First-principles data

Crystal & Space group & Case & Method & Remark & Result & lab value \\
\hline
AgPdZnSi$_2$ & C2, #5 & - & r2SCAN meta-GGA & - & bulk modulus K 108 GPa & - \\
Si5Ge2CSn2 & Cm & - & r2SCAN meta-GGA & - & atomic volume 20.7 Å3/atom & - \\
VMoIr$_{10}$ & Imm2, #44 & - & rSCAN & doubtful: it includes the strain energy of another functional's geometry & formation enthalpy -0.25 eV/atom & - \\
Co$_2$Al$_5$ & P6$_3$/mmc, #194 & iron on the cobalt site (6-fold site), sublattice concentration 1/8 & PET-OMat-S (machine-learned potential) & - & ΔE$_{sub}$ 0.64 eV & - \\
MnFe$_8$Co$_3$Ni$_4$ & P4mm, #99 & germanium on the nickel site (site 4 of 4), dopant: Ge, 25% & AM05 & doubtful & average DOS within approximately ±0.4 eV of the Fermi level 1.084 states/eV per atom; electron spin polarization in an energy window around E$_F$ -16.80 %; total spin magnetic moment of the cell 21.83 μ_B; highest spin moment of any atom 2.597 μ_B & - \\
Al$_6$S$_2$OSe$_6$ & Imm2, #44 & - & HSE06 hybrid DFT & - & atomic volume 24.1 Å3/atom & - \\
MgZn$_2$Se$_2$Te & Cm, #8 & (010) slab, 4.2-Å-thick slab & HSE06 hybrid DFT & - & conduction band minimum below the vacuum level 2.87 eV & - \\
Sc$_3$NiZn$_2$ & P2/m, #10 & - & vdW-DF-cx & - & average DOS within approximately ±0.4 eV of the Fermi level 0.766 states/eV per atom & - \\
Sc$_3$PtGa$_2$Al$_3$ & P$\bar{6}$2m, #189 & neutral interstitial aluminum, 27-atom supercell, referenced to the pure elements & r2SCAN+SOC & doubtful: it includes the strain energy of another functional's geometry & formation energy 4.01 eV & - \\
ScRu2P2 & I4/mmm & (100) surface, 7.9 Å film & r2SCAN meta-GGA & - & E$_{vac}$ − E$_F$ 4.47 eV & - \\
Ca$_2$Pt$_4$Al$_3$Si & P$\bar{4}$m2, #115 & neutral antisite calcium on the platinum sublattice (site 1 of 3), 30-atom supercell, referenced to the pure elements & HSE06 hybrid DFT & doubtful: it includes the strain energy of another functional's geometry & formation energy 3.50 eV & - \\
LiH4AsCO3 & P21/c & - & HSE06+D3 & - & calculated band gap E$_g$ 6.34 eV & - \\
Mn$_3$FeSi$_4$ & R3, #146 & gold on the iron site, sublattice concentration 1/4 & HISS & doubtful: the cell isn't fully relaxed & average DOS within approximately ±0.4 eV of the Fermi level 0.279 states/eV per atom; electron spin polarization in an energy window around E$_F$ -17.51 %; total spin magnetic moment of the cell 41.47 μ_B; highest spin moment of any atom 3.584 μ_B & - \\
SnPSe$_3$ & Pc, #7 & silicon on the phosphorus site (site 1 of 2), sublattice concentration 1/8 & PET-MAD-S 1.6 (machine-learned potential) & - & ΔE$_{sub}$ -0.81 eV & - \\
UPdSb2 & P4/nmm & neutral Pd-on-Sb antisite (4-fold site), 32-atom cell & DFT (PBEsol) & - & average nearest-neighbor outward relaxation at the defect site -0.240 Å; max. displacement of host atoms 0.240 Å & - \\
Rh8Pt & I4/mmm & (100) surface, 8.1 Å film & HSE06 hybrid DFT & doubtful: it includes the strain energy of another functional's geometry & surface energy 2.50 J/m^2 & - \\
BaCo$_2$P$_2$O$_8$ & R$\bar{3}$, #148 & neutral cobalt monovacancy, 52-atom supercell, referenced to the pure elements & r2SCAN+rVV10 & doubtful: it includes the strain energy of another functional's geometry & formation energy 0.35 eV & - \\
CsPbInCl6 & P312 & Au substituting for Pb, 1 in 6 & SevenNet-l3i5 (machine-learned potential) & - & ΔE$_{sub}$ 3.16 eV & - \\
ordered Sn$_{0.5}$Si$_{1.5}$GeC & Pm, #6 & neutral silicon monovacancy (site 6 of 6), 32-atom supercell, referenced to the pure elements & HSE06 hybrid DFT & doubtful: it includes the strain energy of another functional's geometry & formation energy 2.97 eV & - \\
ZrS$_2$I$_2$ & C2/m, #12 & nanosheet, number of layers: 4 & HSE06+D3 & - & calculated minimum direct band gap 2.281 eV & - \\
LaAg$_5$ & F$\bar{4}$3m, #216 & neutral antisite silver on the lanthanum sublattice, supercell size: 24 atoms & r2SCAN meta-GGA & - & average nearest-neighbor outward relaxation at the defect site -0.076 Å; max. displacement of host atoms 0.100 Å & - \\
HfAgAu$_7$ & Fmm2, #42 & - & r2SCAN meta-GGA & - & average DOS within approximately ±0.4 eV of the Fermi level 0.441 states/eV per atom & - \\
Si & P2$_1$/m, #11 & - & r2SCAN meta-GGA & - & a 6.634 Å; unit cell dimension b 3.848 Å; c-axis lattice parameter 14.76 Å & - \\
Ta$_2$Nb$_5$V$_5$ & P2/m, #10 & - & r2SCAN meta-GGA & - & average DOS within approximately ±0.4 eV of the Fermi level 1.457 states/eV per atom & - \\
CoAuSn$_2$ & P$\bar{3}$m1, #164 & ruthenium on the cobalt site, sublattice concentration 1/9 & r2SCAN+rVV10 & - & average DOS within approximately ±0.4 eV of the Fermi level 0.553 states/eV per atom & - \\
LaCu$_4$P$_3$ & P4/mmm, #123 & arsenic on the phosphorus site (4-fold site), sublattice concentration 1/12 & SevenNet-0 (machine-learned potential) & doubtful: it relaxed to a cell whose proportions differ from the given one's by over 8% & ΔE$_{sub}$ 0.25 eV & - \\
Li$_3$ScB$_2$O$_6$ & P2$_1$/c, #14 & - & MGGAC & - & calculated largest gap near E$_F$ 5.717 eV; calculated HOMO-LUMO gap 5.717 eV & - \\
face-centered cubic Zr & - & - & PBEsol+SOC & - & atomic volume 22.2 Å3/atom & Zr (Im-3m): volume 23.72 Å³/atom (diffraction) \\
Zn$_7$S$_4$Te$_3$ & R3m, #160 & - & DFT (PBEsol) & - & calculated HOMO-LUMO gap 0.148 eV & - \\
UMn$_4$P$_2$ & P4$_2$/mnm, #136 & (001) slab, 3.6-Å-thick slab & PBEsol+SOC & doubtful & average DOS within approximately ±0.2 eV of the Fermi level 1.388 states/eV per atom; highest spin moment of any atom 0.951 μ_B; maximum magnitude of the site-projected orbital moment 0.390 μ_B & - \\
Ba$_3$SrBi$_2$S & Immm, #71 & - & AM05 & doubtful: the cell and its end members may not have kept one structure & E$_{mix}$ (ref. Sr$_4$Bi$_2$S and Ba$_4$Bi$_2$S, both I4/mmm) -32.43 meV/atom & - \\
Pt$_3$AuZn$_4$ & P4/mmm, #123 & (110) slab, 10.1-Å-thick slab & r2SCAN+SOC & doubtful & average DOS within approximately ±0.2 eV of the Fermi level 0.378 states/eV per atom & - \\